* orthorhombic RbY(TeO3)2 [Pnma, No. 62], r2SCAN-optimized structure: r2SCANh theoretical least direct gap 4.19 eV
* cubic perovskite CsCaCl3 [Pm-3m, No. 221], structure relaxed with r2SCAN+rVV10: G0W0 from PBE theoretical least direct gap 8.38 eV
* orthorhombic Pd(IO3)2 [Pbca, No. 61]: HSE06, corrected for spin-orbit coupling theoretical least direct gap 3.18 eV
* calomel (HgCl), structure relaxed with r2SCAN+rVV10: HISS theoretical least direct gap 4.35 eV
* SeCl4 [C2/c]: HSEsol theoretical least direct gap 4.14 eV
* hexagonal ZnS, r2SCAN-optimized structure: QSGW with the vertex theoretical least direct gap 3.96 eV [measured: band gap 3.91 eV (2H, 2 K, gap at Gamma)]
* marcasite-type OsP2, r2SCAN-optimized structure: r2SCAN0 theoretical least direct gap 2.62 eV
* cubic CdSc2S4 [Fd-3m, No. 227], r2SCAN-optimized structure: B3LYP theoretical least direct gap 2.32 eV [measured: band gap 2.3 eV (spinel)]
* monoclinic NaSmP2S6 [P21/c, No. 14]: rev-vdW-DF2 (remark: 4f levels left out) theoretical least direct gap 2.77 eV
* Rb2TeI6 [Fm-3m], on the r2SCAN+rVV10 structure: HSE theoretical least direct gap 2.10 eV
* natrotantite (Na2Ta4O11), r2SCAN-optimized structure: G0W0 from PBE theoretical least direct gap 5.29 eV [measured: smallest direct gap 4.5 eV (powder, UV-vis diffuse reflectance)]
* rock-salt CaTe: HSE06+D3 theoretical least direct gap 3.43 eV
* Pb4V2O4(Se2O5)(SeO3)4 [Fdd2]: HSE theoretical least direct gap 3.78 eV
* chalcopyrite AgInTe2, structure relaxed with r2SCAN+rVV10: CAM-B3LYP theoretical least direct gap 3.22 eV [measured: smallest direct gap 1.12 eV (300 K, absorption)]
* chalcopyrite AgFeSe2, r2SCAN-optimized structure: G0W0 from HSE06 theoretical least direct gap 2.02 eV
* wurtzite MgTe: B3LYP theoretical least direct gap 3.58 eV [measured: band gap 3.49 eV (β, wurtzite, direct)]